body-centered tetragonal indium metal, +1.5% biaxial strain in the (001) plane / PBE / volume 27.8 Å³ per atom [measured: unstrained In (I4/mmm): volume = 26.14 Å³/atom (diffraction)]
magnesium tin phosphide (Mg6SnP) (Amm2) / PBEsol / volume 21.6 Å³ per atom
B2NSb (P3m1) / PBEsol / volume 11.8 Å³ per atom
Sn4GeSi3 (Pmm2), -2.4% biaxial strain in the (010) plane / r²SCAN / volume 26.5 Å³ per atom
Mg2Zn3S4Se (R3m) / PET-OMAD-S (machine-learned potential) / volume 21.2 Å³ per atom
Sc-V-Ni-Au compound Sc2V2NiAu (P4/mmm) / PBEsol / volume 15.8 Å³ per atom
Pb2TiNbO6 (P4/mmm), -2.25% biaxial strain in the (001) plane / MACE-MPA-0 (machine-learned potential) / volume 13.0 Å³ per atom
InGaAlSb3 (P3m1) / PBEsol / volume 30.8 Å³ per atom
PbGeO2 (P4/nmm) / rev-vdW-DF2 / volume 17.3 Å³ per atom
titanium tin oxide (TiSnO4) (Pnc2), -0.8% uniaxial strain along [010] / PET-MAD-S 1.6 (machine-learned potential) / volume 11.1 Å³ per atom
lead calcium titanium oxide (PbCaTi2O6) (R3m) / revPBE / volume 12.7 Å³ per atom
Pb5Se2Te3 (R-3m) / r²SCAN / volume 32.6 Å³ per atom
gallium aluminum oxide (GaAlO3) (Imma) / SevenNet-0 (machine-learned potential) / volume 9.4 Å³ per atom
SiSSe (P3m1) / LDA / volume 19.1 Å³ per atom
magnesium manganese telluride (MgMn3Te4) (P-4m2) / LDA / volume 29.6 Å³ per atom
Fe3Co2Cu7 (P-4m2) / PBEsol / volume 11.3 Å³ per atom
cesium lead iodide dibromide (P4/mmm) / r²SCAN / volume 44.8 Å³ per atom
ZnHgSeTe (Pmm2) / Stillinger-Weber (force field) / volume 28.0 Å³ per atom
GeGa2Se4 (R-3m) / rev-vdW-DF2 / volume 22.2 Å³ per atom
LTO La2NiO4 / SevenNet-l3i5 (machine-learned potential) (remark: not the ground state) / volume 13.9 Å³ per atom [measured: volume = 13.46 Å³/atom (diffraction)]
SiGe3O8 (C2), +2% uniaxial strain along [100] / r²SCAN / volume 14.7 Å³ per atom
3R-niobium(IV) sulfide / LDA / volume 18.1 Å³ per atom
TaTi3Si4 (Pmmm), +1.5% uniaxial strain along [100] / PBEsol / volume 14.6 Å³ per atom
MgZn (Pm-3m), at 2.5 GPa / AM05 / volume 16.7 Å³ per atom
wurtzite ZnO (P63mc) / PBE+D3 / volume 12.2 Å³ per atom [measured: volume = 11.90 Å³/atom (298 K, diffraction)]
wurtzite GaN (P63mc), -1% biaxial strain in the (0001) plane / GFN1-xTB (tight binding) / volume 12.8 Å³ per atom [measured: unstrained GaN (P63mc): volume = 11.52 Å³/atom (diffraction)]
Nb4VC2N3 (P-6m2) / PBEsol / volume 10.5 Å³ per atom
magnesium zinc sulfide (MgZn4S5) (R3m), -3.6% uniaxial strain along [11-20] / r²SCAN / volume 19.8 Å³ per atom
SbSCl (Pnma) / PBE+D3(BJ) / volume 24.7 Å³ per atom
B1 silver monochloride, -1% biaxial strain in the (111) plane / MACE-MPA-0 (machine-learned potential) / volume 22.2 Å³ per atom [measured: unstrained AgCl (Fm-3m): volume = 21.33 Å³/atom (diffraction)]
Ti (Fm-3m) / WC / volume 16.8 Å³ per atom [measured: Ti (P63/mmc): volume = 17.64 Å³/atom (diffraction)]
magnesium gold bismuth antimonide (Mg4AuBi2Sb3) (Pm) / PBE / volume 30.9 Å³ per atom